Crystal; Symmetry; System; Functional; Remark; Result; lab value
NiO8ICl; No. 146; -; PBE0; -; calculated band gap 4.63 eV; -
Ti4PtAl7; No. 47; neutral missing aluminum atom (site 3 of 5), 24-atom supercell; DFT (PBE); -; "mean outward displacement of first-shell atoms from the defect site -0.023 angstrom; maximum change in position of a host atom 0.076 angstrom"; -
MgZn5O6; No. 157; -; HSE06@PBE; -; calculated band gap 2.98 eV; -
monoclinic GaTe; -; isolated sheet, number of layers: 2; PBE+D3(BJ); -; EA 3.67 eV; -
GaAl5P2As4; Cm; (010) surface, 18.0 Å film; DFT (PBE); -; surface energy per unit area 0.80 J m-2; -
ZrN; P63/mmc; (10-10) surface, 11.0 Å film; DFT (PBE); -; density of states within about 0.2 eV of the Fermi energy 0.383 states/eV per atom; -
Au; -; -; DFT (PBE); -; "lattice parameter a 4.175 angstrom; crystal density 17.98 g/cm³; average nearest-neighbour interatomic distance 2.952 angstrom; min. internuclear distance 2.952 angstrom"; a = 4.078 Å (fcc, 298 K), density 19.3 g/cm³ (pure)
La2Y2ScAl3O12; No. 81; -; DFT (PBE); doubtful: it includes the strain energy of another functional's geometry; E_mix (ref. LaYAl2O6 and LaYSc2O6, both I-42m) 6.935 meV/atom; -
C54 TiSi2; No. 70; (100) slab, film 9.5 angstroms in thickness; r2SCAN+D3(BJ); -; work function Φ 3.95 eV; TiSi2 (Fddd): work function 4.1 eV
MgZn2S2Se; No. 156; (11-20) slab, film 5.9 angstroms in thickness; DFT (PBE); -; ionisation energy 5.99 eV; -
trigonal Te; P3121; neutral Te vacancy, 27-atom cell, from the pure elements; MACE-MPA-0 (machine-learned potential); doubtful: it relaxed to a cell whose proportions differ from the given one's by over 8%; energy of formation 0.24 eV; Te (P3121): vacancy formation energy 0.8 eV (single crystal, approximate, from quenched-in acceptor concentration attributed to vacancies, quenching)
brizziite (NaSbO3); -; neutral missing antimony atom, 40-atom supercell; DFT (PBEsol); -; "net spin magnetic moment per cell 5.001 μ_B; max. atomic spin moment ms 0.579 μ_B"; -
PdNiGeSi; -; film with its surfaces parallel to the (100) planes, roughly 8 angstroms thick, using the ordered phase's crystallographic axes, outermost germanium atoms replaced by zirconium; r2SCAN meta-GGA; -; work function Φ 3.88 eV; -
SnGe6Pb; No. 156; gallium dopant on a germanium site (site 4 of 6), 1 in every 24 substituted; DFT (PBEsol); -; density of states within about 0.4 eV of the Fermi energy 0.108 states/eV per atom; -
ZnSiO3; C2/m; -; DFT-LDA; doubtful: it includes the strain energy of another functional's geometry; ΔHf -2.58 eV per atom; ZnSiO3 (orthorhombic, Pbca): formation enthalpy -1232 kJ/mol
Nb2MoN3; No. 63; -; DFT-LDA; -; "density of states within about 0.4 eV of the Fermi energy 0.322 states/eV per atom; GH 203.2 GPa; isotropic Young's modulus in the Voigt–Reuss–Hill (VRH) scheme 515.3 GPa; Poisson's ratio from the Hill-averaged bulk and shear moduli 0.268; polycrystalline longitudinal sound velocity 8.481 km s⁻¹; shear sound speed (polycrystalline) 4.775 km s⁻¹"; -
Cu2NiO4; No. 74; -; SevenNet-0 (machine-learned potential); doubtful: it relaxed to a cell whose proportions differ from the given one's by over 8%; bulk modulus B0 127 GPa; -
MoTe2; -; isolated sheet; HSE06 hybrid DFT; -; ionisation energy 5.20 eV; -
HfSSe; No. 156; chlorine dopant on a sulfur site, 1 in every 9 substituted; PBE+D3(BJ); doubtful; "net spin magnetic moment per cell 0.143 μ_B; max. atomic spin moment ms 0.010 μ_B"; -
Ni3Ga4; No. 12; (001) slab, film 9.3 angstroms in thickness; PET-OMat-S (machine-learned potential); -; surface energy per unit area 1.07 J m-2; -
Sc2AlInN4; No. 8; (010) slab, film 7.8 angstroms in thickness; DFT (PBEsol); -; surface energy per unit area 2.43 J m-2; -
β-MnB; -; (001) slab, film 8.1 angstroms in thickness; rev-vdW-DF2; -; "density of states within about 0.2 eV of the Fermi energy 0.671 states/eV per atom; spin polarization near the Fermi level 30.14 %; max. atomic spin moment ms 2.173 μ_B"; -
LiSbSe2; No. 11; -; PET-OMat-S+D3(BJ) (machine-learned potential); doubtful; average volume per atom 22.7 Å3/atom; -
D022 VPt3; No. 139; -; DFT (PBE); doubtful: it includes the strain energy of another functional's geometry; ΔHf -0.44 eV per atom; formation enthalpy -110 kJ/mol, or -0.284 eV/atom (direct synthesis calorimetry at 1473 K)